First-principles data

HSE06@PBE run on Ge2HfSiN4O2 in P1, -1% uniaxial strain along [010] finished: computed lowest direct bandgap = 4.328 eV
CHGNet 0.3.0 (machine-learned potential) run on D022 Al3Ta, at 4 GPa finished: volume = 15.4 Å³ per atom; vs expt.: Al3Ta (I4/mmm) at ambient pressure: volume 15.75 Å³/atom (293 K, diffraction)
PBE run on O6Pb2SnTi in Pmm2, orthorhombic finished: computed lowest direct bandgap = 1.894 eV
PBEsol run on ordered Ta0.75Nb0.25N in C2, monoclinic, +3.38% shear strain between [010] and [100] (remark: doubtful) finished: conduction-band effective mass = 0.49 m0
PBE run on CoPd3Se2Te2 in P3m1, trigonal, -1.2% biaxial strain in the (0001) plane finished: volume = 19.2 Å³ per atom
PET-MAD-S 1.6 (machine-learned potential) run on trigonal BaSi2 in P-3m1, trigonal, -4.5% biaxial strain in the (0001) plane finished: lowest ω_opt(Γ) (< 0 if imaginary) = 134.7 cm⁻¹
SCAN run on Al2Ga4N3P3 in P3m1, trigonal finished: computed band gap = 0.00 eV
PBE run on ordered Ta0.5Nb0.5Ru3 in P4/mmm, tetragonal, +1.5% uniaxial strain along [100] finished: computed band gap = 0.00 eV